Calculated properties

Within rev-vdW-DF2, 1T-platinum disulphide (+3.38% shear strain between [1-100] and [0001]) (remark: without LO-TO splitting) is found to have a highest Γ-point phonon frequency of 334 cm⁻¹. As measured, PtS2 (P-3m1) has a highest zone-centre phonon of 343 cm⁻¹ (film, Raman).
HfHgSe2 (R-3m) was studied in PBEsol (remark: without LO-TO splitting), where its highest Γ-point phonon frequency equals 225 cm⁻¹.